First-principles data

| crystal | space group | system | method | remark | result | experiment |
|---|---|---|---|---|---|---|
| Ag₄CuAu₃Bi₄ | I-42m | - | DFT (r2SCAN) | - | density of states within about 0.4 eV of the Fermi level 0.312 states/eV per atom | - |
| Ba₂HfMnO₆ | Fm-3m | - | DFT (r2SCAN) | not the ground state; doubtful | mean electron mass 0.55 m_e | - |
| ZrMo₂SiC₄ | P3m1 | - | SevenNet-l3i5 (machine-learned potential) | doubtful: it relaxed to a cell whose proportions differ from the given one's by over 8% | lowest optical phonon at the zone centre (negative if imaginary) 73.77 cm⁻¹ | - |
| α-cristobalite SiO2 | P41212 | +2% biaxial strain in the (110) plane, other dimensions held | DFT-PBEsol | - | calculated smallest direct gap 5.536 eV | unstrained SiO2 (P42/mnm): optical gap 8.75 eV (single crystal, 290 K, optical absorption threshold) |
| LaEuPo₂ | P4/mmm | - | PBEsol+U | - | volume 35.5 Å³/atom | - |
| ZnGeN2 | R-3m | - | DFT-PBEsol | - | volume 9.5 Å³/atom | ZnGeN2 (Pna21): volume 11.40 Å³/atom (diffraction) |
| ScZrRhCu | F-43m | +1.5% biaxial strain in the (001) plane | DFT-PBEsol | without LO-TO splitting | top optical phonon 243 cm-1 | - |
| BSi2As | I-42d | at 4.5 GPa | WC | - | calculated band gap 0.00 eV | - |